rVV10 run on HfSn3S8 (P-3m1) finished: volume = 23.5 Å^3/atom
SevenNet-l3i5 (machine-learned potential) run on Sr2Bi2O4BrCl (Amm2) finished: volume = 21.6 Å^3/atom
DFT (PBEsol) run on hexagonal Ga3PAs2 (P63mc) finished: volume = 21.8 Å^3/atom
PET-OMAD-S (machine-learned potential) run on monoclinic BeCd2ZnSe4 (Pm) finished: volume = 23.6 Å^3/atom
PBE+D3(BJ) run on Pt3Se5S (R3) finished: volume = 19.4 Å^3/atom
RPBE run on cubic ordered Ba0.5Sr0.5Hf0.5Zr0.5O3 (F-43m) finished: volume = 15.0 Å^3/atom
DFT (PBE) run on In2Ga2P3As (Amm2) finished: volume = 24.4 Å^3/atom
rigid-ion Morse (force field) run on tetragonal SrTiO3 (P4mm) (remark: doubtful) finished: volume = 12.1 Å^3/atom [experiment: SrTiO3 (Pm-3m): volume 11.85 Å³/atom (diffraction)]
DFT (PBE) run on orthorhombic TiSiO4 (Cmmm) finished: volume = 9.4 Å^3/atom
SevenNet-l3i5 (machine-learned potential) run on löllingite (FeAs2) finished: volume = 15.4 Å^3/atom [experiment: volume 15.24 Å³/atom (diffraction)]
PET-MAD-S 1.6 (machine-learned potential) run on InTaO4 (Cmcm) finished: volume = 14.8 Å^3/atom [experiment: InTaO4 (P2/c): volume 11.98 Å³/atom (diffraction)]
PET-OMAD-S (machine-learned potential) run on cubic Ag3Zn (Pm-3m) finished: volume = 15.9 Å^3/atom
DFT (PBEsol) run on orthorhombic FeCoP (Pnma) finished: volume = 10.5 Å^3/atom
CHGNet 0.3.0 (machine-learned potential) run on B31 RhGe finished: volume = 15.5 Å^3/atom [experiment: volume 15.01 Å³/atom (diffraction)]
MACE-MPA-0 (machine-learned potential) run on B-Ta2O5 finished: volume = 12.4 Å^3/atom [experiment: Ta2O5 (Pmmm): volume 12.73 Å³/atom (diffraction)]
DFT (PBE) run on cubic ordered ZnTe0.25S0.75 (P-43m) finished: volume = 22.1 Å^3/atom
DFT (PBE) run on cubic ordered Rb0.25Na0.75MgF3 (Im-3m) finished: volume = 12.7 Å^3/atom
PET-MAD-S 1.6+D3(BJ) (machine-learned potential) run on monoclinic Sc5AlN6 (C2/m) finished: volume = 10.7 Å^3/atom
SevenNet-l3i5 (machine-learned potential) run on Zn3STe2 (I-4m2) finished: volume = 26.3 Å^3/atom
DFT (PBEsol) run on rhombohedral TaV2B6 (R-3m) finished: volume = 8.2 Å^3/atom
DFT-LDA run on Ag4WO4 (I4/mmm) finished: volume = 13.3 Å^3/atom
DFT (PBEsol) run on Mo3MnAl2 (P4mm) finished: volume = 14.3 Å^3/atom
MACE-MPA-0 (machine-learned potential) run on α-NaVO3 finished: volume = 15.3 Å^3/atom [experiment: NaVO3 (Cc): volume 13.74 Å³/atom (diffraction)]
DFT (PBEsol) run on TaNbC2 (R-3m) finished: volume = 11.0 Å^3/atom